Computed values

With r2SCAN-L, we obtain for Ni2TiAl (Fm-3m) a cell parameter a of 5.866 angstrom. Experiment gives Ni2TiAl (Fm-3m) a = 5.85 Å (L2_1 (Heusler)). Calculations on orthorhombic K1 O6 Te2 Y1 (Pnma) with HSE06 hybrid DFT yield a computed bandgap energy of 4.43 eV. With vdW-DF2, we obtain for La4Cu6MnS10 (P-1) a cell parameter a of 6.881 angstrom, a unit-cell edge length b of 7.590 angstrom, a cell length c of 9.118 angstrom, an interaxial angle alpha of 83.86 deg, a ∠(a, c) of 74.60 deg and a γ of 88.85 deg. With r2SCAN+D4, we obtain for FeB-type YNi a cell parameter a of 7.156 angstrom, a unit-cell edge length b of 4.071 angstrom and a cell length c of 5.468 angstrom. In the lab, it shows a = 7.156, b = 4.124, c = 5.515 Å (diffraction, on the paper's own axes). Calculations on cubic TiH2 with PBE+D3 yield a net spin moment of 0.00 μB/atom. With r2SCAN0, we obtain for MAX-phase Ti2GaN a G_iso of 134 GPa, a polycrystalline Young's modulus E of 325 GPa, an isotropic Poisson's ratio of 0.214, a single-crystal elastic constant C11 of 372 GPa, a single-crystal elastic constant C12 of 92.0 GPa and a single-crystal elastic constant C13 of 110 GPa. Calculations on tetragonal Co1 Zr2 (I4/mcm) with DFT (PBE) yield a cell volume per atom of 18.4 A^3/atom. In experiments on it, the volume is 18.62 Å³/atom (diffraction). With BLYP, we obtain for Li3N (P6/mmm) a cell parameter a of 3.642 angstrom and a cell length c of 3.871 angstrom. Experiment gives Li3N (P6/mmm) a = 3.66, c = 3.89 Å (P6/mmm). Calculations on spinel CdIn2S4 with optB86b-vdW yield a cell volume per atom of 23.3 A^3/atom. Measurements on it find a volume of 22.48 Å³/atom (diffraction). Calculations on cubic Gd1 Rh2 (Fd-3m) with r2SCAN0 yield a cell parameter a of 7.488 angstrom. As measured, it has a = 7.514 Å (MgCu2 type, Gd-rich sample). With revTPSS, we obtain for chalcopyrite CuAlS2 a bulk modulus B of 85 GPa. Experiment gives it a bulk modulus of 94 GPa (chalcopyrite). With DFT (PBEsol), we obtain for tetragonal WSi2 a single-crystal elastic constant C33 of 564 GPa, a single-crystal elastic constant C44 of 211 GPa and a single-crystal elastic constant C66 of 213 GPa. When it is measured, the C33 is 552.3 GPa, the C44 is 211.6 GPa and the C66 is 217.5 GPa. With DFT (PBEsol), we obtain for cubic Bi4 Ce3 Pd3 (I-43d) a m_spin(Ce) of 0.00 μB. With vdW-DF-cx, we obtain for tetragonal I4 S1 Tl6 (P4/mnc) a cell parameter a of 9.064 angstrom and a cell length c of 9.565 angstrom. As measured, it has a = 9.176, c = 9.588 Å (293 K, diffraction). Calculations on orthorhombic perovskite SmScO3 (at the r2SCAN geometry) with LC-ωPBE (remark: 4f levels left out) yield a computed direct gap Eg^dir of 11.81 eV. As measured, SmScO3 (Pnma) has an optical gap of 5.55 eV (from extrapolating the direct absorption edge, at an unstated temperature, by spectroscopic ellipsometry, on a film). With HSE06 hybrid DFT, we obtain for orthorhombic TbMnO3 (remark: the highest of several in any direction) a long-wavelength LO phonon frequency ωLO of 731 1/cm.